Calculated properties

1. RuGe$_2$ (#139): PBEsol (remark: doubtful: the cell is unstable against strain in DFT) elastic stiffness constant C$_{11}$ 162.5 GPa, elastic stiffness constant C$_{12}$ 204.2 GPa, elastic stiffness constant C$_{13}$ 121.9 GPa, elastic stiffness constant C$_{33}$ 192.4 GPa, elastic stiffness constant C$_{44}$ 57.77 GPa
2. Zr$_2$As$_2$S (#164): PET-MAD-S 1.6 (machine-learned potential) (remark: doubtful: the cell is unstable against strain in DFT) elastic stiffness constant C$_{11}$ 128.8 GPa, elastic stiffness constant C$_{12}$ 28.10 GPa, elastic stiffness constant C$_{13}$ 19.79 GPa, elastic stiffness constant C$_{33}$ 76.15 GPa, elastic stiffness constant C$_{44}$ -24.24 GPa
3. TiMoAl$_2$ (#139): PET-OMat-S (machine-learned potential) (remark: doubtful: the cell is unstable against strain in DFT) elastic stiffness constant C$_{11}$ 123.3 GPa, elastic stiffness constant C$_{12}$ 184.1 GPa, elastic stiffness constant C$_{13}$ 111.8 GPa, elastic stiffness constant C$_{33}$ 209.4 GPa, elastic stiffness constant C$_{44}$ 94.59 GPa
4. Ti$_2$PtAl (#123): MACE-MPA-0 (machine-learned potential) (remark: doubtful: the cell is unstable against strain in DFT) elastic stiffness constant C$_{11}$ 116.7 GPa, elastic stiffness constant C$_{12}$ 148.3 GPa, elastic stiffness constant C$_{13}$ 107.6 GPa, elastic stiffness constant C$_{33}$ 202.3 GPa, elastic stiffness constant C$_{44}$ 62.75 GPa
5. AuNi$_2$Si (#225): SevenNet-0 (machine-learned potential) (remark: doubtful: the cell is unstable against strain in DFT) elastic stiffness constant C$_{11}$ 145.6 GPa, elastic stiffness constant C$_{12}$ 193.6 GPa, elastic stiffness constant C$_{44}$ -62.74 GPa
6. LaIn (#221), on the lattice of YIn: PET-OMAD-S (machine-learned potential) elastic stiffness constant C$_{11}$ 70.63 GPa, elastic stiffness constant C$_{12}$ 101.7 GPa, elastic stiffness constant C$_{44}$ 50.92 GPa
7. SbAlP$_2$ (#156): PBEsol (remark: doubtful: the cell is unstable against strain in DFT) elastic stiffness constant C$_{11}$ 95.29 GPa, elastic stiffness constant C$_{12}$ 42.53 GPa, elastic stiffness constant C$_{13}$ 16.71 GPa, elastic stiffness constant C$_{33}$ 43.87 GPa, elastic stiffness constant C$_{44}$ -25.65 GPa
8. CuZn (Pm-3m), on the lattice of AuZn: SevenNet-0 (machine-learned potential) elastic stiffness constant C$_{11}$ 10.37 GPa, elastic stiffness constant C$_{12}$ 21.00 GPa, elastic stiffness constant C$_{44}$ 8.77 GPa; vs measured: unstrained CuZn (Pm-3m): C12 109.7 GPa (experiment), C44 82.4 GPa (single crystal); unstrained CuZn (beta-brass, Pm-3m): C11 127.9 GPa (single crystal, 298 K, ultrasonic pulsing)
9. NbGe$_3$ (#139): PBEsol (remark: doubtful: the cell is unstable against strain in DFT) elastic stiffness constant C$_{11}$ 112.4 GPa, elastic stiffness constant C$_{12}$ 187.8 GPa, elastic stiffness constant C$_{13}$ 80.01 GPa, elastic stiffness constant C$_{33}$ 128.8 GPa, elastic stiffness constant C$_{44}$ -19.44 GPa
10. C1b MgAgAs: PET-OMAD-S (machine-learned potential) elastic stiffness constant C$_{11}$ 66.64 GPa, elastic stiffness constant C$_{12}$ 72.03 GPa, elastic stiffness constant C$_{44}$ 24.92 GPa, highest zone-center phonon frequency of the computed cell 218.1 cm⁻¹
11. rhombohedral LaAlO3 (R-3c), at 12 GPa: PBEsol (remark: doubtful: the differences between the cells may be largely numerical noise or rounding) elastic stiffness constant C$_{11}$ 291.2 GPa, elastic stiffness constant C$_{12}$ 300.6 GPa, elastic stiffness constant C$_{44}$ 96.65 GPa; vs measured: LaAlO3 (R-3c) at ambient pressure: C11 337 GPa (Brillouin scattering and ultrasound), C12 151 GPa (Brillouin scattering and ultrasound), C44 121 GPa (Brillouin scattering and ultrasound)
12. CaAuP (#216): PBEsol (remark: doubtful: the cell is unstable against strain in DFT) elastic stiffness constant C$_{11}$ 99.75 GPa, elastic stiffness constant C$_{12}$ 61.58 GPa, elastic stiffness constant C$_{44}$ -6.10 GPa
13. Mo$_3$Ag (#123): PBEsol (remark: doubtful: the cell is unstable against strain in DFT) elastic stiffness constant C$_{11}$ 392.2 GPa, elastic stiffness constant C$_{12}$ 192.1 GPa, elastic stiffness constant C$_{13}$ 144.8 GPa, elastic stiffness constant C$_{33}$ 321.4 GPa, elastic stiffness constant C$_{44}$ 70.85 GPa
14. silver hydrogen fluoride (AgHF$_2$) (#166), on the lattice of NaHF2: PBEsol elastic stiffness constant C$_{11}$ 50.99 GPa, elastic stiffness constant C$_{12}$ 115.5 GPa, elastic stiffness constant C$_{13}$ 116.3 GPa, elastic stiffness constant C$_{33}$ 124.3 GPa, elastic stiffness constant C$_{44}$ -25.56 GPa
15. NiWMoAl (#216): SevenNet-l3i5 (machine-learned potential) elastic stiffness constant C$_{11}$ 171.8 GPa, elastic stiffness constant C$_{12}$ 187.5 GPa, elastic stiffness constant C$_{44}$ 3.82 GPa
16. CuIr (#123): PBEsol (remark: doubtful) elastic stiffness constant C$_{11}$ 403.7 GPa
17. BAlN$_2$ (#166): PBEsol (remark: doubtful: the cell is unstable against strain in DFT) elastic stiffness constant C$_{11}$ 546.8 GPa, elastic stiffness constant C$_{12}$ 330.8 GPa, elastic stiffness constant C$_{13}$ 54.16 GPa, elastic stiffness constant C$_{33}$ 848.7 GPa, elastic stiffness constant C$_{44}$ 111.8 GPa
18. AuIn2Sn (P-6m2): MACE-MPA-0 (machine-learned potential) elastic stiffness constant C$_{11}$ 31.17 GPa, elastic stiffness constant C$_{12}$ 40.17 GPa, elastic stiffness constant C$_{13}$ 37.32 GPa, elastic stiffness constant C$_{33}$ 63.44 GPa, elastic stiffness constant C$_{44}$ 3.54 GPa
19. W$_3$Nb (#221): PBEsol (remark: doubtful: the cell is unstable against strain in DFT) elastic stiffness constant C$_{11}$ -47.30 GPa, elastic stiffness constant C$_{12}$ 418.6 GPa, elastic stiffness constant C$_{44}$ -198.5 GPa
20. iridium (Ir): PBE elastic stiffness constant C$_{11}$ 545.3 GPa, elastic stiffness constant C$_{12}$ 236.5 GPa, elastic stiffness constant C$_{44}$ 253.2 GPa, isotropic Poisson ratio (VRH) 0.246, longitudinal acoustic velocity (polycrystalline average) 5.300 km s⁻¹, polycrystalline transverse sound velocity 3.076 km s⁻¹; vs measured: C11 580 GPa (fcc, 298 K), C12 242 GPa (single crystal, 300 K), C44 256 GPa (single crystal, 300 K), Poisson's ratio 0.26, longitudinal speed of sound 5380 m/s, or 5.38 km/s (fcc, 293 K), transverse speed of sound 3.29 km/s (polycrystal)
21. HfMoN (#156): MACE-MPA-0 (machine-learned potential) elastic stiffness constant C$_{11}$ 338.4 GPa, elastic stiffness constant C$_{12}$ 147.7 GPa, elastic stiffness constant C$_{13}$ 170.1 GPa, elastic stiffness constant C$_{33}$ 363.8 GPa, elastic stiffness constant C$_{44}$ -20.45 GPa
22. TiMoC (#160): MACE-MPA-0 (machine-learned potential) (remark: doubtful: the cell is unstable against strain in DFT) elastic stiffness constant C$_{11}$ 372.0 GPa, elastic stiffness constant C$_{12}$ 150.4 GPa, elastic stiffness constant C$_{13}$ 125.7 GPa, elastic stiffness constant C$_{33}$ 300.8 GPa, elastic stiffness constant C$_{44}$ 0.91 GPa
23. LaCuSe$_2$ (#166): PBEsol elastic stiffness constant C$_{11}$ 53.06 GPa, elastic stiffness constant C$_{12}$ 28.90 GPa, elastic stiffness constant C$_{13}$ 42.14 GPa, elastic stiffness constant C$_{33}$ 108.1 GPa, elastic stiffness constant C$_{44}$ -1.51 GPa
24. WRuN (#160): PBEsol (remark: doubtful: the cell is unstable against strain in DFT) elastic stiffness constant C$_{11}$ 528.6 GPa, elastic stiffness constant C$_{12}$ 207.6 GPa, elastic stiffness constant C$_{13}$ 227.5 GPa, elastic stiffness constant C$_{33}$ 573.3 GPa, elastic stiffness constant C$_{44}$ -22.33 GPa